Simulation summary

ZrMnGe (Pnma)
functional: DFT-PBE
volume: 16.6 Å³ per atom

Sr$_2$BN$_2$(N$_3$) (P4/mmm, No. 123)
functional: DFT-r2SCAN
volume: 16.0 Å³ per atom

NaNiFeO$_3$ (P2$_1$/m, No. 11)
functional: r2SCAN+U
volume: 10.1 Å³ per atom

Mn3As2 (P-3m1)
functional: DFT-r2SCAN
volume: 18.6 Å³ per atom

Mg$_3$UN$_4$ (I4/mmm, No. 139)
functional: DFT-r2SCAN
volume: 11.4 Å³ per atom

ZrSe2S (P21/m)
functional: DFT-HSE06
volume: 24.3 Å³ per atom

Rh$_2$Pt$_3$In$_6$ (P4/mmm, No. 123)
functional: DFT-PBE
volume: 19.0 Å³ per atom

CsGeBr$_2$Cl (P3m1, No. 156)
functional: r2SCAN+rVV10
volume: 33.6 Å³ per atom

CsCd$_2$Zn$_2$Sb$_3$ (P6$_3$/mmc, No. 194)
functional: r2SCAN+rVV10
volume: 30.6 Å³ per atom

RhTeI (F$\bar{4}$3m, No. 216)
functional: r2SCAN+D4
volume: 29.2 Å³ per atom

NiFe$_3$S$_6$ (Cm, No. 8)
functional: DFT-r2SCAN
volume: 17.6 Å³ per atom

EuCo$_2$Al$_9$ (P6/mmm, No. 191)
functional: DFT-PBE
volume: 17.4 Å³ per atom
experiment: volume = 17.40 Å³/atom (293 K, diffraction)

Cs2C7N10 (P1)
functional: r2SCAN+rVV10
volume: 14.6 Å³ per atom

ahrensite (iron orthosilicate)
functional: DFT-r2SCAN
volume: 9.8 Å³ per atom
experiment: volume = 9.98 Å³/atom (296 K, diffraction)

monoclinic vanadium sesquioxide
functional: DFT-r2SCAN
volume: 9.9 Å³ per atom
experiment: volume = 10.01 Å³/atom (diffraction)

Li2FeO3 (C2/m)
functional: r2SCAN+U
volume: 8.1 Å³ per atom

Ba4Zr3TiO12 (P4/mmm)
functional: DFT-HSE06
volume: 14.2 Å³ per atom

BaNiN (Cmcm, No. 63)
functional: r2SCAN+rVV10
volume: 20.4 Å³ per atom
experiment: BaNiN (Pnma): volume = 19.89 Å³/atom (diffraction)

LuZrPt$_2$Pb (P4$_2$/mnm, No. 136)
functional: DFT-r2SCAN
volume: 20.5 Å³ per atom

SrSO$_4$ (strontium sulfate) (I$\bar{4}$2m, No. 121)
functional: DFT-HSE06
volume: 14.5 Å³ per atom
experiment: SrSO4 (Pnma): volume = 12.83 Å³/atom (diffraction)

SrCaAsCl (R$\bar{3}$m, No. 166)
functional: r2SCAN+rVV10
volume: 28.4 Å³ per atom

CeRu6B5 (P-6)
functional: DFT-r2SCAN
volume: 11.7 Å³ per atom

NaRuO$_2$ (C2/m, No. 12)
functional: DFT-r2SCAN
volume: 10.8 Å³ per atom
experiment: NaRuO2 (R-3m): volume = 10.84 Å³/atom (diffraction)

cubic dizirconium carbide
functional: DFT-r2SCAN
volume: 17.5 Å³ per atom